{"compound": "Ge2O8SiSn", "space_group": "Immm, no. 71", "method": "DFT-PBEsol", "remark": "without LO-TO splitting", "highest Γ-point phonon frequency [cm^-1]": 850}
{"compound": "Fe7Mn", "space_group": "Fm-3m, no. 225", "method": "SevenNet-l3i5 (machine-learned potential)", "remark": "without LO-TO splitting", "highest Γ-point phonon frequency [cm^-1]": 170}
{"compound": "ordered RbBr0.75I0.25", "space_group": "Cmmm, no. 65", "method": "PET-MAD-S 1.6 (machine-learned potential)", "remark": "without LO-TO splitting", "highest Γ-point phonon frequency [cm^-1]": 94}
{"compound": "In2SbBi", "space_group": "P-4m2", "method": "DFT-PBEsol", "remark": "without LO-TO splitting", "highest Γ-point phonon frequency [cm^-1]": 165}
{"compound": "IrSSi", "space_group": "P21/c, no. 14", "method": "PET-MAD-S 1.6 (machine-learned potential)", "remark": "without LO-TO splitting", "highest Γ-point phonon frequency [cm^-1]": 490}
{"compound": "Cd2Pb3SeTe4", "space_group": "R-3m, no. 166", "method": "DFT-PBEsol", "remark": "without LO-TO splitting", "highest Γ-point phonon frequency [cm^-1]": 135}
{"compound": "In2Al2AsSb3", "space_group": "P-4m2", "method": "DFT (LDA)", "remark": "without LO-TO splitting", "highest Γ-point phonon frequency [cm^-1]": 328}
{"compound": "Al4MgSr", "space_group": "P6/mmm, no. 191", "system": "+2% [11-20] uniaxial strain", "method": "PET-MAD-S 1.6 (machine-learned potential)", "remark": "without LO-TO splitting", "highest Γ-point phonon frequency [cm^-1]": 315}
{"compound": "Cd3HgTe7Zn3", "space_group": "R3m, no. 160", "method": "DFT (r2SCAN)", "remark": "without LO-TO splitting", "highest Γ-point phonon frequency [cm^-1]": 191}
{"compound": "Bi2Hf3P2Ti", "space_group": "P3m1, no. 156", "method": "SevenNet-l3i5 (machine-learned potential)", "remark": "without LO-TO splitting", "highest Γ-point phonon frequency [cm^-1]": 392}
{"compound": "RuRhInSn", "space_group": "F-43m", "method": "PET-OMat-S (machine-learned potential)", "remark": "without LO-TO splitting", "highest Γ-point phonon frequency [cm^-1]": 167}
{"compound": "Ga4InP3Sb2", "space_group": "R3m, no. 160", "system": "at the lattice parameters of InGa4As3Sb2", "method": "DFT (r2SCAN)", "remark": "without LO-TO splitting", "highest Γ-point phonon frequency [cm^-1]": 335}
{"compound": "WZ AlAs", "system": "+1.2% [0001] uniaxial strain", "method": "DFT (r2SCAN)", "remark": "without LO-TO splitting", "highest Γ-point phonon frequency [cm^-1]": 360, "experimental value": "unstrained AlAs (zinc blende, F-43m): highest zone-centre phonon = 363 cm⁻¹ (Raman)"}
{"compound": "AuNaORb2", "space_group": "P4/mmm, no. 123", "method": "MACE-MPA-0 (machine-learned potential)", "remark": "without LO-TO splitting", "highest Γ-point phonon frequency [cm^-1]": 410}
{"compound": "Cu2Sc3Zn", "space_group": "P4/mmm, no. 123", "method": "hybrid DFT (HSE06)", "remark": "without LO-TO splitting", "highest Γ-point phonon frequency [cm^-1]": 236}
{"compound": "Ca4F4SeTe", "space_group": "Cmmm, no. 65", "system": "ε_biax = +3% in the (001) plane", "method": "optPBE-vdW", "remark": "without LO-TO splitting", "highest Γ-point phonon frequency [cm^-1]": 370}
{"compound": "In4SeS3", "space_group": "Cm", "method": "r2SCAN+D3(BJ)", "remark": "without LO-TO splitting", "highest Γ-point phonon frequency [cm^-1]": 310}
{"compound": "CdSe16W4Zn3", "space_group": "P2, no. 3", "method": "PET-OMAD-S (machine-learned potential)", "remark": "without LO-TO splitting", "highest Γ-point phonon frequency [cm^-1]": 267}
{"compound": "CaF6MgRb2", "space_group": "Fm-3m, no. 225", "system": "at 1.5 GPa", "method": "DFT (LDA)", "remark": "without LO-TO splitting", "highest Γ-point phonon frequency [cm^-1]": 528}
{"compound": "Ti2InN", "space_group": "R-3m", "method": "DFT (r2SCAN)", "remark": "without LO-TO splitting", "highest Γ-point phonon frequency [cm^-1]": 575}
{"compound": "Ag2Ga2STe3", "space_group": "C2, no. 5", "system": "at 1.5 GPa", "method": "DFT-PBEsol", "remark": "without LO-TO splitting", "highest Γ-point phonon frequency [cm^-1]": 322}
{"compound": "Ga4MgO7", "space_group": "C2/c, no. 15", "system": "at 1.5 GPa", "method": "DFT-PBEsol", "remark": "without LO-TO splitting", "highest Γ-point phonon frequency [cm^-1]": 780}
{"compound": "Au2Cu3", "space_group": "I4/mmm", "method": "DFT (r2SCAN)", "remark": "without LO-TO splitting", "highest Γ-point phonon frequency [cm^-1]": 203}
{"compound": "AgMnO2", "space_group": "C2/m", "system": "+1% biaxial strain in the (100) plane", "method": "hybrid DFT (HSE06)", "remark": "not the ground state; without LO-TO splitting", "highest Γ-point phonon frequency [cm^-1]": 664}
{"compound": "BaGa2GeMn", "space_group": "P4/mmm, no. 123", "method": "AM05", "remark": "without LO-TO splitting", "highest Γ-point phonon frequency [cm^-1]": 348}
{"compound": "CGe3Pb4", "space_group": "P-4m2, no. 115", "system": "ε_biax = +1.5% in the (001) plane", "method": "rev-vdW-DF2", "remark": "without LO-TO splitting", "highest Γ-point phonon frequency [cm^-1]": 341}
{"compound": "As2CsMg4P", "space_group": "P4/mmm, no. 123", "system": "at 4.5 GPa", "method": "hybrid DFT (HSE06)", "remark": "without LO-TO splitting", "highest Γ-point phonon frequency [cm^-1]": 346}
{"compound": "Zr4CoCu", "space_group": "Cmmm", "method": "DFT (r2SCAN)", "remark": "without LO-TO splitting", "highest Γ-point phonon frequency [cm^-1]": 225}
{"compound": "HfNi2Si2", "space_group": "I4/mmm, no. 139", "method": "hybrid DFT (HSE06)", "remark": "without LO-TO splitting", "highest Γ-point phonon frequency [cm^-1]": 501}
{"compound": "ordered W2Si0.25Ge0.75", "space_group": "P422, no. 89", "method": "hybrid DFT (HSE06)", "remark": "without LO-TO splitting", "highest Γ-point phonon frequency [cm^-1]": 442}
{"compound": "BeCd3S2Se2", "space_group": "R3m, no. 160", "system": "ε_biax = +0.5% in the (10-10) plane", "method": "DFT-PBEsol", "remark": "without LO-TO splitting", "highest Γ-point phonon frequency [cm^-1]": 583}
{"compound": "BaLa2Mg3", "space_group": "P4/mmm, no. 123", "system": "-3% [110] uniaxial strain", "method": "DFT (r2SCAN)", "remark": "without LO-TO splitting", "highest Γ-point phonon frequency [cm^-1]": 211}